DFT results

Compound  Space group  System  Theory  Remark  Result  expt.
YCuOS(11-20) slab  R3m  9.5 Å film  SevenNet-0 (machine-learned potential)  -  specific surface energy 0.72 J m⁻²  -
Bi3SbSeTe5  P1  -  PBEsol0  -  computed largest spacing between adjacent energy levels near the Fermi level 1.065 eV; computed highest occupied to lowest unoccupied eigenvalue gap 1.065 eV  -
GaNi2As(100) slab  Pmn21  6.9 Å film  DFT-LDA  -  electronic density of states near the Fermi level (within about 0.2 eV) 0.503 states/eV per atom  -
MgCdZn2O4  P3m1  -  MACE-MPA-0 (machine-learned potential)  -  lowest zone-center optical phonon frequency (negative if imaginary) 48.75 1/cm  -
MoWO6  P4mm  Ta atom occupying a Mo lattice site, 1 in 4  PET-MAD-S 1.6 (machine-learned potential)  -  substitution energy -1.88 eV  -
In2ScYN4  R-3m  -  DFT (PBEsol)  without LO-TO splitting  ω_max(Γ) 578 1/cm  -
AgF2  P21/c  sheet, 1 layer  DFT-LDA  -  electron work function 7.54 eV  -
Ga2CrNb5  P-4m2  -  RPBE  -  computed E_g 0.00 eV  -
NiCoSi2(110) slab  Pmm2  4.4 Å film  DFT-LDA  -  net magnetic moment μ 0.00 μB/atom  -
HfSeTe  -  sheet  DFT (PBE)  -  computed highest occupied to lowest unoccupied eigenvalue gap 0.000 eV  -
Ga4In6P6Sb3As  Pm  -  PET-MAD-S 1.6 (machine-learned potential)  -  B_0 59 GPa  -
zincblende HgSe(110) slab  -  6.6 Å film  DFT (PBE)  -  VBM depth below vacuum 5.34 eV  HgSe (F-43m): ionisation energy 5.8 eV (photoelectric threshold)
GaS  R-3m  sheet, 4 layers  HSE06 hybrid DFT  -  VBM depth below vacuum 6.17 eV  GaS (P63/mmc): ionisation energy 6.5 eV (ultraviolet photoemission in ultrahigh vacuum)
InGaSbBi  R3m  -  PBE+D3  -  electronic density of states near the Fermi level (within about 0.4 eV) 0.117 states/eV per atom  -
Pb5Se3Te2  C2/m  neutral antisite Pb on the Te sublattice, 30-atom cell, from the pure elements  r2SCAN meta-GGA  doubtful: it includes the strain energy of another functional's geometry  E_f 2.44 eV  -
AlGaAsSb  Pmm2  Te atom occupying a Sb lattice site, under -3% of biaxial strain in the (001) plane ({001} on the underlying tetragonal axes), 1 in 8  SevenNet-l3i5 (machine-learned potential)  -  substitution energy -0.36 eV  -